{"formula": "SnGeTe2", "sg": "Pmn21", "xc": "rev-vdW-DF2", "computed lowest direct bandgap [eV]": 0.408}
{"formula": "BaCu2S2", "sg": "I4/mmm", "case": "-2% [100] uniaxial strain", "xc": "DFT-PBEsol", "cell volume per atom [Å³ per atom]": 18.1, "expt.": "unstrained BaCu2S2 (Pnma): volume = 19.51 Å³/atom (diffraction)"}
{"formula": "GeSiO4", "sg": "Cmmm", "case": "+1.6% biaxial strain parallel to (001)", "xc": "DFT-PBE", "unit-cell parameter a [Å]": 6.224, "b-axis lattice constant [Å]": 6.301, "lattice constant c [Å]": 2.777, "ρ [g cm⁻³]": 5.023, "mean nearest-neighbor separation [Å]": 1.834, "minimum first-shell distance around Ge [Å]": 1.870}
{"formula": "TiF", "sg": "P63mc", "case": "pressure: 10 GPa", "xc": "DFT (LDA)", "ρ [g cm⁻³]": 5.067, "mean nearest-neighbor separation [Å]": 2.029, "shortest interatomic distance involving Ti [Å]": 2.029}
{"formula": "Sc4InN5", "sg": "R-3m", "case": "+0.75% biaxial strain parallel to (10-10)", "xc": "PET-MAD-S 1.6 (machine-learned potential)", "strain energy [meV/atom]": 1.848, "avg. in-plane stress (+ = tension) [GPa]": 3.318}
{"formula": "Zn5S4Se", "sg": "R3m", "xc": "MACE-MPA-0 (machine-learned potential)", "cell volume per atom [Å³ per atom]": 20.9}
{"formula": "Cd2ReC2", "sg": "Imm2", "xc": "WC", "DOS near EF (about ±0.2 eV) [states/eV per atom]": 0.388}
{"formula": "CdZnSeTe", "sg": "Pmm2", "case": "-2.4% (100) biaxial strain, out-of-plane dimension fixed", "xc": "BLYP+D3", "remark": "without LO-TO splitting", "top zone-centre optical mode [cm⁻¹]": 215}
{"formula": "NaCuVO4", "sg": "Cmcm", "xc": "DFT-PBEsol", "unit-cell parameter a [Å]": 5.611, "b-axis lattice constant [Å]": 8.538, "lattice constant c [Å]": 6.882, "ρ [g cm⁻³]": 4.059, "mean nearest-neighbor separation [Å]": 1.814}
{"formula": "Li6CoCl8", "sg": "Fm-3m", "case": "-3.6% biaxial strain parallel to (001)", "xc": "DFT-PBE", "magnetic moment [Bohr magnetons per atom]": 0.20}
{"formula": "beta-SnSe", "sg": "Cmcm", "xc": "DFT (LDA)", "computed lowest direct bandgap [eV]": 0.229, "expt.": "SnSe (orthorhombic layered Pmcn, Pnma): smallest direct gap = 1.05 eV (300 K, polarised white-light reflection/transmission)"}
{"formula": "Mg2Cd4S3Te3", "sg": "P3m1", "xc": "PET-OMat-S (machine-learned potential)", "cell volume per atom [Å³ per atom]": 30.0}
{"formula": "TiZrSe2Te2", "case": "sheet, on the lattice of HfZrSe2Te2", "xc": "DFT-PBE", "mean nearest-neighbor separation [Å]": 2.704, "geometric thickness (center to center of the outermost atoms) [Å]": 3.655, "⟨dNN⟩ (Ti site, 6-fold coordination) [Å]": 2.689}
{"formula": "ScIn2GaO6", "sg": "R3", "case": "-2.4% biaxial strain parallel to (0001)", "xc": "r2SCAN+D3(BJ)", "strain energy [meV/atom]": 15.88, "avg. in-plane stress (+ = tension) [GPa]": -9.358}
{"formula": "NiAg", "sg": "R-3m", "xc": "DFT-PBEsol", "formation energy per atom [eV per atom]": 0.27}
{"formula": "In3GaP4", "sg": "P-43m", "case": "-2% biaxial strain parallel to (001)", "xc": "PET-OMat-S (machine-learned potential)", "cell volume per atom [Å³ per atom]": 24.5}
{"formula": "stannite Cu2ZnSnSe4", "case": "-1.6% [100] uniaxial strain", "xc": "DFT-PBE", "strain energy [meV/atom]": 0.772, "uniaxial normal stress (compression negative) [GPa]": -0.621}
{"formula": "rock salt YBi", "sg": "Fm-3m", "xc": "PW91", "ν (Hill average)": 0.259, "aggregate compressional wave velocity VP [km s⁻¹]": 3.520, "transverse sound velocity vt of the polycrystalline aggregate [km s⁻¹]": 2.007, "ΘD (elastic) [K]": 209.9}
{"formula": "Na2Bi2Te3Se", "sg": "Imm2", "xc": "DFT-PBE", "remark": "doubtful", "hole effective mass (harmonic mean over directions) [m_e]": 0.295}
{"formula": "Rb3Cr5O9", "sg": "P31m", "xc": "DFT-r2SCAN", "magnetic moment [Bohr magnetons per atom]": 0.88}
{"formula": "CsPbBr2I", "sg": "Imma", "case": "ordered, space group Imma", "xc": "PET-OMat-S (machine-learned potential)", "cell volume per atom [Å³ per atom]": 46.2}
{"formula": "HfTe2", "sg": "P63mc", "xc": "r2SCAN+rVV10", "single-crystal elastic constant C33 [GPa]": 33.12, "single-crystal elastic constant C44 [GPa]": 8.32, "ν (Hill average)": 0.233}
{"formula": "ZnSnO3", "sg": "C2/m", "xc": "DFT-PBEsol", "computed electronic band gap [eV]": 0.74, "expt.": "ZnSnO3 (R-3): band gap = 3.7 eV (powder, optical absorption)"}
{"formula": "Tb2MnCrC4", "sg": "Pmmn", "xc": "DFT-PBE", "cell volume per atom [Å³ per atom]": 12.1}